First-principles data

When Ge3P4 (space group #215) is calculated with r2SCAN+rVV10, the shear modulus of elasticity is 50 GPa and the modulus of elasticity in tension is 119 GPa.

We ran r²SCAN on the (101) Na2BeSe2 surface (space group #72) and found that its surface energy σ is 0.4 J m⁻².

We ran r²SCAN on FeNi8 (space group #139) and found that its largest atomic magnetic moment is 3.11 μB, its saturation magnetization is 1.05 T, its magnitude of the spin polarisation P at the Fermi energy is 58 % and its energy change from FM to the most stable non-FM ordering is 57 meV per magnetic atom.

When C15 YIr2 (space group Fd-3m) is calculated with PBEsol, the calculated density is 14.95 g cm⁻³, the energy above the convex hull of competing phases is -164 meV/atom and the Fermi-level density of states is 0.55 per eV per atom.

When BiScO4 (space group #13) is calculated with AFQMC on cohesion (against r2SCAN), the ΔE_coh (AFQMC − DFT) is -0.04 eV per atom.

When the (11-22) LiCuGe surface (space group #187) is calculated with r²SCAN, the vacuum work function is 4.0 eV.

We ran r²SCAN on CaMgS2 (space group #166) and found that its volume per atom is 20 A^3/atom.

When the (111) surface of Cs2WS4 (space group Pnma) is calculated with r2SCAN+rVV10, the surface energy σ is 0.3 J m⁻².

We ran r²SCAN on the (101) BaSrSiO4 surface (space group #11) and found that its surface energy σ is 0.6 J m⁻².

We ran rev-vdW-DF2 on pilsenite (Bi4Te3) (space group R-3m) and found that its calculated density is 8.31 g cm⁻³, its energy above the convex hull of competing phases is -10 meV/atom and its Fermi-level density of states is 0.02 per eV per atom. Measurements on it find a density of 8.45 g/cm³ (pilsenite).

When YIn(PO4)2 (space group #119) is calculated with DD-r2SCANH with spin-orbit coupling, the calculated band gap is 7.1 eV.

When the (010) monazite-type LaCrO4 surface is calculated with r²SCAN, the surface energy σ is 0.6 J m⁻².

We ran r²SCAN on FeGa (space group #166) and found that its magnetization M is 1.2 Bohr magnetons per atom.

When YMnO3 (space group P63cm) is calculated with r²SCAN, the shear modulus of elasticity is 77 GPa and the modulus of elasticity in tension is 201 GPa.

When Ag2CuSbS4 (space group #121) is calculated with r²SCAN, the formation energy from the elements is -0.2 eV per atom.

We ran r²SCAN on Fe3Pd13 (space group #38) and found that its calculated density is 11.06 g cm⁻³, its energy above the convex hull of competing phases is 17 meV/atom, its cohesive energy Ec is 4.33 eV per atom and its Fermi-level density of states is 0.61 per eV per atom.

We ran r2SCAN+rVV10 on the (001) surface of CoC5H5O4NS·3H2O (space group P21) and found that its surface energy σ is 0.3 J m⁻².

When MgGa2Se2S2 (space group #166) is calculated with r2SCAN+rVV10, the volume per atom is 22 A^3/atom.

When rock-salt TmN is calculated with r²SCAN, the calculated density is 11.11 g cm⁻³ and the energy above the convex hull of competing phases is -362 meV/atom. In the lab, it shows a density of 10.923 g/cm³ (X-ray).

We ran r²SCAN on HfWO4 (space group #12) and found that its formation energy from the elements is -2.8 eV per atom.

When the (10-1) LiNi3AlO5 surface (space group #12) is calculated with r2SCAN+U, the surface energy σ is 1.2 J m⁻².

When LiPF6 (space group R-3) is calculated with HSE06, the calculated minimum vertical gap between the valence and conduction bands is 10.98 eV.

We ran r2SCAN+U on the (102) surface of Gd2NiO4 (space group I4/mmm) (remark: perhaps lowered by a distortion) and found that its surface energy σ is 1.0 J m⁻².

When cubic SrTiO3 (space group Pm-3m) is calculated with r²SCAN, the calculated density is 5.10 g cm⁻³ and the energy above the convex hull of competing phases is -46 meV/atom. Measurements on SrTiO3 (Pm-3m) find a density of 5.1 g/cm³ (synthetic, specific gravity).

When chalcopyrite CdGeAs2 is calculated with r2SCAN+rVV10, the formation energy from the elements is -0.1 eV per atom. Measurements on CdGeAs2 (I-42d) find a formation enthalpy of -64.8 kJ/mol.

When Fe3Al (space group Fm-3m) is calculated with r2SCAN+DMFT at 600 K with a fixed double counting, paramagnetic, the energy gap from paramagnetic DMFT is 0.0 eV, the maximum DMFT instantaneous local moment √⟨m_z²⟩ is 2.55 μB and the local magnetic moment at long times in dynamical mean-field theory is 2.21 μB. When it is measured, the band gap is 0 eV (metallic, no gap).

When ScTiN2 (space group #166) is calculated with r²SCAN, the volume per atom is 10 A^3/atom.

When the (210) surface of Mn2Ga5 (space group P4/mbm) is calculated with r²SCAN, the surface energy σ is 1.0 J m⁻².

When cubic vacancy-ordered double perovskite Rb2SnI6 is calculated with r2SCAN+rVV10, the volume per atom is 42 A^3/atom. Measurements on it find a volume of 43.36 Å³/atom (diffraction).

We ran r²SCAN on Sr2Nb5O9 (space group #123) and found that its bulk modulus K is 198 GPa.

We ran r²SCAN on SC16 GaAs and found that its magnetization M is 0.0 Bohr magnetons per atom.

We ran r2SCAN+U on FeO (space group #2) and found that its largest atomic magnetic moment is 3.45 μB, its saturation magnetization is 0.00 T and its energy change from FM to the most stable non-FM ordering is -31 meV per magnetic atom. Experimentally, FeO (Fm-3m) has an ordered moment of 4.03 μB (for Fe, for the composition Fe₀.₉₉O, at 8 K, by neutron diffraction, on a powder).